According to TPSS, ordered ScTa₀.₅Nb₀.₅O₄ (space group No. 3) (remark: doubtful) has a hole effective mass (harmonic mean over directions) of 2.801 m_0.
According to DFT (LDA), Cr3FeSi4 (space group R3) (+2.4% biaxial strain in the (0001) plane) has an electronic DOS in a window of about ±0.2 eV centered on the Fermi energy of 1.260 states/eV per atom and a largest on-site spin moment of 0.000 Bohr magnetons.
At the rev-vdW-DF2 level, AsB (space group No. 194) (+3% biaxial strain parallel to (0001), zero out-of-plane strain) shows a strain-induced change in total energy of 40.63 meV per atom and a mean in-plane stress (negative in compression) of 11.07 GPa.
According to DFT-PBE, Sn7Si (space group P-43m) has an a-axis length of 6.510 Å, a mass per unit volume of 5.170 g/cm3 and a ⟨dNN⟩ of 2.756 Å.
At the PET-OMat-S (machine-learned potential) level, CMg₃Te (space group No. 221) (biaxial ε∥ = +0.8%, (001) plane) shows a V/N of 18.3 Å^3/atom.
According to DFT-PBE, ZrMnAuIn intermetallic (space group No. 99) (biaxial ε∥ = +3%, (110) plane) has a magnetic moment of 0.76 μB per atom.
According to DFT-r2SCAN, La₂O₇Ti₂ pyrochlore (+3% biaxial strain parallel to (110), zero out-of-plane strain) has a mean in-plane stress (negative in compression) of 11.38 GPa.
According to optB88-vdW, ReSSe (space group No. 160) has a frequency of the lowest Γ-point optical mode (negative values denote imaginary frequencies) of 160.8 cm^-1.
According to PW91, Fe4CoNi3 (space group I4/mmm) has an electronic DOS in a window of about ±0.2 eV centered on the Fermi energy of 0.875 states/eV per atom, a spin polarization near EF of -27.05 % and a largest on-site spin moment of 2.509 Bohr magnetons.
At the MACE-MPA-0 (machine-learned potential) level, Mo2CoAl (space group F-43m) shows a modulus of rigidity (Hill average) of 62.50 GPa, a Hill-averaged Young's modulus of 171.8 GPa, a C11 of 289.7 GPa, a C12 of 196.0 GPa, a C44 of 75.82 GPa and a Poisson's ratio (Hill) of 0.374.
According to SCAN, Fe₃NiN (iron nickel nitride) (space group No. 221) (pressure: 3 GPa) has a magnetic moment of 1.71 μB per atom. As measured, Fe3NiN (Pm-3m) at ambient pressure has a saturation moment per atom of 1.43 μB (powder).
At the LDA (VWN) level, ordered GeS₀.₅Se₀.₅ (space group No. 14) shows a hole effective mass (harmonic mean over directions) of 0.587 m_0.
At the DFT-PBE level, K₃CrF₇ (potassium chromium fluoride) (space group No. 127) (+3% [100] uniaxial strain) shows a magnetic moment of 0.18 μB per atom.
According to DFT-PBE, CrMn₃O₈ (chromium manganese oxide) (space group No. 12) (-1.6% [001] uniaxial strain) has a calculated bandgap energy of 0.00 eV.
At the SevenNet-l3i5 (machine-learned potential) level, corundum O₃V₂ (space group No. 167) (pressure: 2 GPa) (remark: doubtful: it relaxed to a cell whose proportions differ from the given one's by over 8%) shows a V/N of 10.6 Å^3/atom. In experiments on O3V2 (R-3c) at ambient pressure, the volume is 9.91 Å³/atom (diffraction).
According to DFT-r2SCAN, Sn4C3Ge (space group P3m1) (remark: doubtful: it includes the strain energy of another functional's geometry) has a ΔHf of 0.73 eV per atom.
According to HSE06@PBE, F₄H₃K (space group No. 167) (uniaxial [11̄00] strain of +4.5%, laterally clamped) has a calculated bandgap energy of 9.41 eV.
At the DFT-PBEsol level, BaTiO₃ (barium titanium oxide) (space group No. 20) (+2.4% biaxial strain parallel to (001), zero out-of-plane strain) shows a calculated minimum direct band gap of 2.093 eV. Experiment gives unstrained BaTiO3 (tetragonal, P4mm) a smallest direct gap of 3.13 eV (single crystal, 298 K, from k^2 extrapolation, optical absorption edge).
According to EAM (force field), L12 Fe₃Pd (space group No. 221) has a bulk elastic modulus of 141 GPa.
According to DFT-PBE, CoFePtNi intermetallic (space group No. 47) has a V/N of 12.4 Å^3/atom.
At the HSE06@PBE level, CdZnSnO₄ (cadmium zinc tin oxide) (space group No. 74) shows a calculated minimum direct band gap of 1.741 eV.
According to DFT (LDA), a sheet of CdI2 (+2% biaxial strain in its plane) has a valence band maximum below the vacuum level of 6.57 eV.
According to DFT-PBE, SnCd6SeTe6 (space group Cm) has a V/N of 29.2 Å^3/atom.
According to rev-vdW-DF2, Al2B2N3P (space group P-6m2) has a V/N of 15.2 Å^3/atom.
According to DFT-PBEsol, In₄Se₃ (indium selenide) (space group No. 58) (biaxial ε∥ = +2.4%, (001) plane) has an a-axis length of 12.57 Å, a b-axis lattice constant of 15.22 Å, a length of lattice vector c of 4.070 Å, a mass per unit volume of 5.936 g/cm3, a ⟨dNN⟩ of 2.727 Å and a distance from selenium to the closest atom in its first coordination shell of 2.646 Å. Measurements on In4Se3 (orthorhombic layered, Pnnm) find a = 15.297, b = 12.308, c = 4.081 Å (X-ray diffraction, on the paper's own axes).
At the DFT-r2SCAN level, zinc-blende AlN (biaxial ε∥ = +2%, (111) plane) shows a V/N of 10.8 Å^3/atom. Experimentally, unstrained AlN (P63mc) has a volume of 10.43 Å³/atom (diffraction).
According to PET-MAD-S 1.6 (machine-learned potential), YAlSe₃ (yttrium aluminum selenide) (space group No. 167) has a ΔHf of -1.39 eV per atom.
According to DFT-PBEsol, NbNiAl₂ intermetallic (space group No. 119) has an electronic DOS in a window of about ±0.2 eV centered on the Fermi energy of 0.854 states/eV per atom, an average Fermi velocity of 2.904 10⁵ m/s, a modulus of rigidity (Hill average) of 48.79 GPa, a Hill-averaged Young's modulus of 132.2 GPa, a C11 of 192.0 GPa and a C12 of 160.9 GPa.
At the DFT (LDA) level, IrPtNi₆Si₈ (iridium platinum nickel silicide) (space group No. 6) shows a calculated bandgap energy of 0.00 eV.
At the PET-OMAD-S (machine-learned potential) level, ordered TlCl₀.₅Br₀.₅ (space group No. 123) shows an energy relative to the R3̄m ordering of 6.272 meV per atom.
At the WC level, body-centered cubic Na shows an electronic DOS in a window of about ±0.2 eV centered on the Fermi energy of 0.461 states/eV per atom and an average Fermi velocity of 10.66 10⁵ m/s.
According to PET-OMat-S (machine-learned potential), SnSi2Ge3 (space group I-4m2) (+1.5% biaxial strain in the (001) plane) has a frequency of the lowest Γ-point optical mode (negative values denote imaginary frequencies) of 61.71 cm^-1.